DFT results

BaZn2Sb2 (P-3m1), (11-20) surface, 9.1 Å film / r2SCAN / ionization potential 3.7 eV
trigonal WMoCrC$_{3}$(11$\bar{2}$0) surface (No. 156), t$_{film}$ = 5.7 Å / HSEsol / work function 4.5 eV
rhombohedral Li$_{4}$OsH$_{6}$ (No. 167), neutral Os antisite on the Li site (Os$_\text{Li}$) (6-fold site), simulation box of 44 atoms / LDA (remark: doubtful: the moment doesn't fit the electron count, so bands are partly filled on this k-mesh) / calculated widest gap near the Fermi level 1.111 eV / calculated gap between filled and empty levels 0.000 eV
rhombohedral Ga$_{4}$AlN$_{2}$As$_{3}$(11$\bar{2}$0) surface (No. 160), t$_{film}$ = 5.5 Å / r2SCAN / ionization potential 5.3 eV
Cs2AuSb (Cmcm), neutral Sb vacancy, 32-atom cell / DD-r²SCANH / calculated widest gap near the Fermi level 0.874 eV / net spin moment of the cell 1 μB / largest spin moment on one atom 0.029 μB
tetragonal NbPt$_{8}$ (No. 139) / r2SCAN / formation energy -0.4 eV per atom
Al2B3P4As (R3m), (11-20) surface, 6.9 Å film / r2SCAN / surface energy 0.9 J/m²
Cu2HgSnS4 (Pmn21) / optB88-vdW / calculated band gap 0.0 eV [observed: Cu2HgSnS4 (I-42m): band gap 0.83 eV (powder, UV/Vis/NIR diffuse reflectance)]
tetragonal BaPt$_{2}$Al$_{2}$(100) surface (No. 129), t$_{film}$ = 4.4 Å / rev-vdW-DF2 / calculated band gap 0.0 eV
hexagonal Ni$_{5}$Cu (No. 187) / PBEsol / volume 11 Å³ per atom
Cu2CdSiS2Te2 (Fmm2) / HSE06 / lattice constant a 8.179 Å / lattice constant b 8.335 Å / lattice constant c 11.08 Å / density 5.161 g/cm³ / mean distance to the nearest neighbour 2.359 Å / mean distance from Cu to its 4 nearest neighbours 2.477 Å
orthorhombic BaPtBi$_{3}$(010) surface (No. 31), t$_{film}$ = 19.6 Å / vdW-DF-C09 / work function 2.9 eV
tetragonal Fe$_{3}$PtNi$_{4}$ (No. 139) / r2SCAN / density of states within about 0.4 eV of the Fermi level 0.591 states/eV per atom / spin polarisation near the Fermi level -54.87 % / largest spin moment on one atom 3.184 μB
Ni2Cu (C2/c), (001) surface, 6.1 Å film / HSEsol (remark: doubtful: the cells may be in different spin or electronic states, so their differences needn't come from the stated change) / net magnetic moment 0.6 μB per atom
double perovskite LiLa$_{2}$ReO$_{6}$, neutral Re-site vacancy (V$_\text{Re}$), simulation box of 40 atoms / r²SCAN+D3(BJ) / calculated widest gap near the Fermi level 1.681 eV / calculated gap between filled and empty levels 0.000 eV
tetragonal HgZn$_{4}$Te$_{5}$ (No. 119) / r2SCAN / volume 30 Å³ per atom
CuZnCr4S8 (I-4m2), neutral S-on-Cr antisite, 28-atom cell, from the pure elements / r2SCAN (remark: doubtful: it includes the strain energy of another functional's geometry) / formation energy 4.1 eV
K2PbCr2O8 (R-3m), neutral Pb-on-Cr antisite, 26-atom cell / BEEF-vdW / net spin moment of the cell 2.001 μB / largest spin moment on one atom 0.388 μB
monoclinic Ba$_{2}$SrWO$_{6}$(010) surface (No. 12), t$_{film}$ = 6.0 Å / r²SCAN+D3(BJ)-ATM / electron affinity 1.7 eV
orthorhombic KNa$_{2}$P(010) surface (No. 59), t$_{film}$ = 9.6 Å / PBEsol / electron affinity 2.2 eV
Cu4BiP10 (R3m), neutral P vacancy (site 2 of 4), 30-atom cell / PBEsol / density of states within about 0.4 eV of the Fermi level 0.223 states/eV per atom
tetragonal BaZnIn$_{3}$ (No. 107), neutral Ba-site vacancy (V$_\text{Ba}$), simulation box of 25 atoms / r2SCAN / density of states within about 0.4 eV of the Fermi level 0.397 states/eV per atom
Sc6PtSe2 (P-62m) / GAM / density of states within about 0.4 eV of the Fermi level 1.039 states/eV per atom
NiAs-type cobalt monoantimonide (No. 194), Bi atom occupying a Sb lattice site (Bi$_\text{Sb}$), 1/16 substitution / r²SCAN-L / density of states within about 0.4 eV of the Fermi level 0.722 states/eV per atom
orthorhombic Zn$_{3}$S$_{2}$Te(010) surface (No. 44), t$_{film}$ = 11.9 Å / HSE06 / ionization potential 5.6 eV
hexagonal ScCuIn (No. 194), neutral In-site vacancy (V$_\text{In}$), simulation box of 36 atoms / r²SCAN+SOC / density of states within about 0.4 eV of the Fermi level 0.597 states/eV per atom
H2HgNCl (Pmma) / HSE06+D3 / calculated band gap 3.9 eV
cubic NbRuNiAl(110) surface (No. 216), t$_{film}$ = 4.3 Å / LDA (remark: doubtful: it includes the strain energy of another functional's geometry) / surface energy 2.2 J/m²
Heusler TiCo2Sn (Fm-3m) / PBEsol / lattice constant a 6.004 Å / density 8.731 g/cm³ / mean distance to the nearest neighbour 2.600 Å / shortest distance between two atoms 2.600 Å [observed: a = 6.077 Å, density 8.49 g/cm³ (AlCu2Mn type, X-ray density)]
tetragonal Nb$_{2}$Ir$_{2}$In (No. 127), Sn atom occupying an In lattice site (Sn$_\text{In}$), 1/6 substitution / TM / density of states within about 0.4 eV of the Fermi level 0.521 states/eV per atom
tetragonal Cu$_{2}$InGaSe$_{4}$ (No. 121), Cd atom occupying a Ga lattice site (Cd$_\text{Ga}$), 1/4 substitution / rSCAN (remark: doubtful: it includes the strain energy of another functional's geometry) / substitution energy 0.5 eV
V2Se (P4/nmm), Te substituting for Se, 1 in 8 / rVV10 / density of states within about 0.4 eV of the Fermi level 0.849 states/eV per atom